According to LDA, CuPt-type Ga₂AsSb (+1.5% biaxial strain in the (0001) plane) has a mean density of states in a window of roughly ±0.2 eV centred on EF of 0.036 states/eV per atom, an energy difference ΔE with respect to the unstrained lattice of 4.849 meV/atom and a mean in-plane normal stress in the tension-positive convention of 1.974 GPa.

At the SCAN level, ZrAg5 (space group P4/mmm) shows a mean density of states in a window of roughly ±0.2 eV centred on EF of 0.482 states/eV per atom.

According to MS-PBEl, Mg4LaY (space group F-43m) (-4.5% biaxial strain in the (110) plane, other dimensions held) has a mean density of states in a window of roughly ±0.2 eV centred on EF of 0.919 states/eV per atom, an energy difference ΔE with respect to the unstrained lattice of 35.00 meV/atom and a mean in-plane normal stress in the tension-positive convention of -4.932 GPa.

At the r2SCAN+SOC level, ZrNi₅ (space group Cmmm) (-0.8% uniaxial strain along [010]) shows a mean density of states in a window of roughly ±0.2 eV centred on EF of 0.971 states/eV per atom, an energy difference ΔE with respect to the unstrained lattice of 0.247 meV/atom and a stress along the uniaxial loading direction (positive for tension) of -0.962 GPa.

At the mBEEF level, Ba₂Au₂CoO₂Se₂ (space group I4/mmm) shows a mean density of states in a window of roughly ±0.2 eV centred on EF of 0.247 states/eV per atom, a spin polarisation near the Fermi level of -79.33 % and a largest single-site spin moment (m_max) of 2.444 μB.

At the r²SCAN level, TiMoN (space group P31m) shows a mean density of states in a window of roughly ±0.2 eV centred on EF of 0.447 states/eV per atom.

According to r²SCAN, NiCu3Al4 (space group P4/mmm) has a mean density of states in a window of roughly ±0.2 eV centred on EF of 0.217 states/eV per atom.

At the HISS level, L12 Ni₃Fe shows a mean density of states in a window of roughly ±0.2 eV centred on EF of 0.144 states/eV per atom, a spin polarisation near the Fermi level of 74.77 % and a largest single-site spin moment (m_max) of 3.638 μB. In the lab, it shows an ordered moment of 2.75 μB (for Fe, neutron diffraction).

According to LDA, TaNb₃AsSb₃ (space group Pmm2) has a mean density of states in a window of roughly ±0.2 eV centred on EF of 0.249 states/eV per atom.

According to GGA-PBEsol, MgZr2Si (space group P4/mmm) (on the lattice of MgZr2Ga) has a mean density of states in a window of roughly ±0.2 eV centred on EF of 0.889 states/eV per atom, a Fermi velocity averaged over the Fermi surface of 3.580 10⁵ m/s, a ħω_p (directional average) of 4.660 eV, an ωp (basal plane) of 4.741 eV, a c-axis Drude plasma frequency of 4.495 eV and a product of resistivity and electron mean free path, averaged over directions of 10.15 10⁻¹⁶ Ω m².

According to optPBE-vdW, VMnFeSn (space group F4̄3m) has a mean density of states in a window of roughly ±0.2 eV centred on EF of 0.216 states/eV per atom, a Fermi velocity averaged over the Fermi surface of 2.037 10⁵ m/s, a Hill shear modulus of 93.24 GPa, an isotropic Young's modulus in the Voigt–Reuss–Hill (VRH) scheme of 241.7 GPa, an elastic modulus C11 of 325.7 GPa and an elastic modulus C12 of 133.7 GPa.

At the HSE06 level, orthorhombic platinum monosilicide (space group Pnma) (+6.75% shear strain between [010] and [100]) shows a mean density of states in a window of roughly ±0.2 eV centred on EF of 0.188 states/eV per atom, an energy difference ΔE with respect to the unstrained lattice of 12.78 meV/atom and a shearing stress (τ) of 4.112 GPa.

At the r2SCAN+D3(BJ)-ATM+SOC level, BaAgAu₂Ga (space group I4̄m2) shows a mean density of states in a window of roughly ±0.2 eV centred on EF of 0.396 states/eV per atom.

According to GGA-PBEsol, Fe₃PdP (space group Pm3̄m) has a mean density of states in a window of roughly ±0.2 eV centred on EF of 1.141 states/eV per atom, a spin polarisation near the Fermi level of -67.46 %, an elastic modulus C11 of 291.8 GPa, an elastic modulus C12 of 60.21 GPa, an elastic modulus C44 of -1.90 GPa and a largest single-site spin moment (m_max) of 2.260 μB.

According to vdW-DF2, Nb₃IrNi₂ (space group P4/mmm) has a mean density of states in a window of roughly ±0.2 eV centred on EF of 1.029 states/eV per atom.

At the TPSS level, yttrium dialuminide (space group P6/mmm) (+2% biaxial strain in the (0001) plane) shows a mean density of states in a window of roughly ±0.2 eV centred on EF of 0.402 states/eV per atom, a Fermi velocity averaged over the Fermi surface of 5.743 10⁵ m/s and a mean in-plane normal stress in the tension-positive convention of 2.806 GPa.

According to SCAN, Mg2RuCd (space group Imm2) has a mean density of states in a window of roughly ±0.2 eV centred on EF of 0.507 states/eV per atom and a Fermi velocity averaged over the Fermi surface of 4.326 10⁵ m/s.

At the BEEF-vdW level, WPt₈ (space group I4/mmm) shows a mean density of states in a window of roughly ±0.2 eV centred on EF of 0.959 states/eV per atom.

According to SCAN, TaMo (space group Fd3̄m) has a mean density of states in a window of roughly ±0.2 eV centred on EF of 0.696 states/eV per atom and a Fermi velocity averaged over the Fermi surface of 6.944 10⁵ m/s.

According to PBEsol+SOC, PdSnTe (space group F4̄3m) has a mean density of states in a window of roughly ±0.2 eV centred on EF of 0.226 states/eV per atom and a Fermi velocity averaged over the Fermi surface of 4.179 10⁵ m/s.

According to HSE06, CdNi₂Ga (space group P4/mmm) (on the lattice of MgNi2Ga) has a mean density of states in a window of roughly ±0.2 eV centred on EF of 0.377 states/eV per atom and a Fermi velocity averaged over the Fermi surface of 7.358 10⁵ m/s.

At the MS-PBEl level, Ti4C2SbAs (space group P-6m2) (on the lattice of Sc4C2SbAs) shows a mean density of states in a window of roughly ±0.2 eV centred on EF of 0.566 states/eV per atom.

At the WC level, Ba2CaLaSb2 (space group P-4m2) (on the lattice of Ba2CaScSb2) (remark: doubtful: the average over energy may be far from the value at the Fermi level itself, and can even change the other way) shows a mean density of states in a window of roughly ±0.2 eV centred on EF of 1.585 states/eV per atom.

According to HSE06, Sc4InAl (space group P-6m2) (+4.5% shear strain between [0001] and [1-100]) has a mean density of states in a window of roughly ±0.2 eV centred on EF of 0.965 states/eV per atom, an energy difference ΔE with respect to the unstrained lattice of 7.310 meV/atom and a shearing stress (τ) of 2.311 GPa.

According to optB88-vdW, HfVSe₂Te₂ (space group P6̄m2) has a mean density of states in a window of roughly ±0.2 eV centred on EF of 0.540 states/eV per atom, a spin polarisation near the Fermi level of 19.16 % and a largest single-site spin moment (m_max) of 1.201 μB.

At the vdW-DF3-opt1 level, SrTiPt₂Al (space group I4̄m2) shows a mean density of states in a window of roughly ±0.2 eV centred on EF of 1.068 states/eV per atom.

According to HSE06, MgYCuZn (space group F4̄3m) (on the lattice of MgScCuZn) has a mean density of states in a window of roughly ±0.2 eV centred on EF of 0.430 states/eV per atom and a Fermi velocity averaged over the Fermi surface of 5.976 10⁵ m/s.

According to GGA-PBEsol, Fe₇Ga (space group I4/mmm) (+1.5% biaxial strain in the (110) plane) has a mean density of states in a window of roughly ±0.2 eV centred on EF of 0.980 states/eV per atom, a spin polarisation near the Fermi level of 0.64 %, a largest single-site spin moment (m_max) of 2.351 μB, an energy difference ΔE with respect to the unstrained lattice of 2.969 meV/atom and a mean in-plane normal stress in the tension-positive convention of 3.027 GPa.

According to AM05, MgTiZnGa (space group Pmmm) has a mean density of states in a window of roughly ±0.2 eV centred on EF of 0.456 states/eV per atom and a Fermi velocity averaged over the Fermi surface of 4.337 10⁵ m/s.

At the LDA level, Mo₃Co₃Al₂ (space group R32) (at 4 GPa) shows a mean density of states in a window of roughly ±0.2 eV centred on EF of 0.872 states/eV per atom.

At the GGA-PBEsol level, BaPt₃ (space group R3̄m) (-4.5% uniaxial strain along [11-20]) shows a mean density of states in a window of roughly ±0.2 eV centred on EF of 0.564 states/eV per atom, a Fermi velocity averaged over the Fermi surface of 5.259 10⁵ m/s, an energy difference ΔE with respect to the unstrained lattice of 36.62 meV/atom and a stress along the uniaxial loading direction (positive for tension) of -10.85 GPa.

At the r2SCAN+rVV10 level, Nb₂CrMn (space group Fm3̄m) shows a mean density of states in a window of roughly ±0.2 eV centred on EF of 0.822 states/eV per atom.